[DFT-HSE06] SrZnO2 (space group P3121): calculated band gap = 3.86 eV [measured: SrZnO2 (Pnma): band gap 3.95 eV (nanostructure, optical absorption edge)]
[the study of a defect (r2SCAN, against HSE06's band edges)] columbite-type SnO₂, Co at the Sn position (Co_Sn): defect's formation energy in mid-gap, under the growth that favours it = 1.98 eV
[r2SCAN+U] GdWO4Cl (space group C2/m): bulk modulus = 75 GPa
[DFT-r2SCAN] hexagonal MnPtGa(101̄2): surface energy = 1.33 J/m2
[RPBE] Hf₃Zn₁₁(010) (space group Cmmm) (remark: on (010), next to Hf and Zn): barrier to splitting gaseous N2 in RPBE = 2.04 eV, energy of N2's fragments side by side in RPBE = -0.68 eV
[DFT-r2SCAN] brownmillerite Sr₂In₂O₅ (remark: no self-trapped carrier was found): hole self-trapping energy = 0.00 eV
[DFT-r2SCAN] Ti₁₀Sn₃Sb₃ (space group P6̄2m): formation energy = -0.47 eV/atom
[r2SCAN+rVV10] CaBe2Ge2-type SrPd₂Sb₂(113): surface energy = 0.93 J/m2
[DFT-r2SCAN] NaCa₃RuO₆(101̄1) (space group R3̄c) (remark: may be polar): surface energy = 1.27 J/m2
[B3LYP] Zn₁₅BeGa₈O₁₆N₈ (space group P1): magnetic moment = 0.00 μB/atom
[DFT-r2SCAN] Co₂Si (space group Amm2): largest atomic moment = 1.62 μB, magnetisation = 0.80 T, size of the spin polarisation at Fermi level = 60 %, lead of parallel spins over the best other order = 8 meV per magnetic atom
[DFT-r2SCAN] Cu2MgSiS4 (space group Pmn21): magnetic moment = 0.00 μB/atom
[DFT-PBEsol] Cu₂ZnSnSe₄ (space group I4̄2m): bulk modulus = 66 GPa
[DFT-r2SCAN] Sc39N34 (space group P-3m1): volume = 12.3 Å³/atom
[DFT-r2SCAN] Ag₆ZnAl (space group P6̄m2): calculated band gap = 0.00 eV
[r2SCAN+rVV10] Tm2Te5 (space group Cmcm), (010) surface: work function = 4.92 eV
[DFT-r2SCAN] ScMgNi (space group P6̄2m): formation energy = -0.23 eV/atom
[DFT-r2SCAN] Cu₅Zn₄Te₃O₁₈ (space group C2/c): bulk modulus = 135 GPa
[r2SCAN+rVV10] Ag₂HgSnTe₄ (space group I4̄2m), neutral Sn-site vacancy (V_Sn), Sn-rich regime: formation energy = 2.55 eV
[DFT-r2SCAN] BaB₂S₃O₁₃ (space group Pnma): volume = 12.6 Å³/atom
[DFT-r2SCAN] Fe₃Co₄Ge (space group P4/mmm): mean energy of a set of vacancies = 1.33 eV
[HSEsol] Mg₈Cd₈Te₃Se₁₂S (space group C2): volume = 27.7 Å³/atom
[band alignment (HSE06, as a correction to r2SCAN)] spinel ZnIn₂O₄(100): barrier for electrons from GaN by HSE06 = -0.82 eV, barrier for holes from GaN by HSE06 = 0.57 eV, limiting barrier from GaN by HSE06 at the most stable face = -0.82 eV
[r2SCAN+D4] As₂TeS₆(201̄) (space group C2/m): surface energy = 0.15 J/m2
[DFT-r2SCAN] MgVO3 (space group Cmcm), (111) surface: adsorption energy of H on an anion = 0.19 eV
[r2SCAN+rVV10] BaIrAs2 (space group Cmcm), (131) surface: work function = 3.50 eV
[DFT-HSE06] BiOSe (space group I4/mmm): calculated band gap = 1.06 eV
[DFT-r2SCAN] CaCu4Zn8 (space group I4/mmm): shear modulus = 33 GPa, Young's modulus = 88 GPa
[r2SCAN+rVV10] InSbSe(001) (space group Pnma): ionization potential = 5.63 eV
[DFT-HSE06] SrTbF₅ (space group P2₁/c) (remark: 4f levels left out): calculated band gap = 9.52 eV
[DFT-r2SCAN] Li2BaP2 (space group I4/mmm): magnetic moment = 0.00 μB/atom
[HSE06, as a correction to r2SCAN+rVV10] BiSb₃S₆(102̄) (space group P2₁/m) (remark: about 0.5 eV less on a face of like energy): ionisation energy by HSE06 = 5.55 eV, electron affinity by HSE06 = 4.28 eV